Calculated properties

Calculations on ZrGeSiN₄ (space group Pm, No. 6) with MACE-MPA-0 (machine-learned potential) (remark: without LO-TO splitting) yield a top zone-centre optical mode of 772 cm^-1.
Calculations on GeSb₂Te₄ (space group R3m, No. 160) (sheared by +3.6% between the [11̄00] and [112̄0] axes) with DFT (LDA) yield a ΔE vs. the undeformed cell of 3.997 meV atom⁻¹ and a shear stress of 1.172 GPa.
With DFT-PBEsol, we obtain for Cu₄RbTe₃ (space group P4/mmm, No. 123) (+1.5% biaxial strain parallel to (001)) a density of states N(E) averaged over approximately EF ± 0.2 eV of 0.317 states/eV per atom, a ΔE vs. the undeformed cell of 0.750 meV atom⁻¹ and an average in-plane stress (tensile positive) of 0.353 GPa.
With DFT-PBEsol, we obtain for hexagonal GaP (ε_[11̄00] = +1%, uniaxial) (remark: doubtful) an average high-frequency dielectric constant of 10.40 and a direction-averaged n(0) of 3.226. Experimentally, unstrained GaP (F-43m) has an electronic permittivity of 9.075 (single crystal). Experimentally, unstrained GaP (sphalerite, F-43m) has a refractive index of 3.37.
With DFT-PBE, we obtain for fcc Ir (P = 8 GPa) a calculated bandgap of 0.00 eV. Experiment gives Ir (Fm-3m) at ambient pressure a band gap of 0 eV (a metal, no gap).
Calculations on fluorite SiO₂ with DFT (LDA) yield an atomic volume of 7.7 Å3/atom. Experiment gives SiO2 (P3221) a volume of 12.55 Å³/atom (diffraction).
With PET-MAD-S 1.6 (machine-learned potential), we obtain for PdAu (space group R-3m) (+1% biaxial strain in the (0001) plane, other dimensions held) a ΔE vs. the undeformed cell of 3.010 meV atom⁻¹ and an average in-plane stress (tensile positive) of 2.882 GPa.
Calculations on AlGaIn₂O₆ (space group P6̄m2, No. 187) (ε_[0001] = +1.6%, uniaxial) with DFT-PBEsol yield a unit-cell parameter a of 3.278 angstrom, a unit cell dimension c of 12.18 angstrom, a mass density of 6.190 g/cc, an average nearest-neighbor distance of 1.973 angstrom, a minimum distance from Ga to its nearest neighbors of 1.892 angstrom and a distance from Ga to its farthest first-shell neighbor of 1.998 angstrom.
Calculations on a freestanding sheet of Na₂H₆SnS₆ with HSE06@PBE yield an E_vac − E_CBM of 2.62 eV.
With DFT-PBEsol, we obtain for Hf₂CaBaO₆ (space group I4̄2m, No. 121) (P = 3 GPa) an atomic volume of 13.3 Å3/atom.
With MACE-MPA-0 (machine-learned potential), we obtain for TiHfSr₂O₆ (space group Pmm2, No. 25) (ε_[100] = +0.75%, uniaxial) an atomic volume of 13.4 Å3/atom.
With DFT-PBE, we obtain for Ni₂FeO₄ (space group Fd3̄m, No. 227) (remark: doubtful) a unit-cell parameter a of 8.122 angstrom, a mass density of 5.883 g/cc and an average nearest-neighbor distance of 1.872 angstrom.
With PBE+D3(BJ), we obtain for Sn₃GeSe₈ (space group P2/m, No. 10) (ε_[100] = +1%, uniaxial) a distance from Ge to its farthest first-shell neighbor of 2.630 angstrom and a ⟨ε⊥⟩ of -0.332 %.
Calculations on Sn₃S₄Se₂ (space group C2/m, No. 12) (C2/m configuration, 39% heteroatomic pairs) with PBE+D3(BJ) yield a calculated bandgap of 0.82 eV.
Calculations on ZnK₃Cl₅ (space group I4/mcm, No. 140) with DFT-PBEsol yield an enthalpy of formation of -1.74 eV atom⁻¹.
With DFT (LDA), we obtain for W₂TeO₉ (space group Cm, No. 8) a calculated bandgap of 1.04 eV.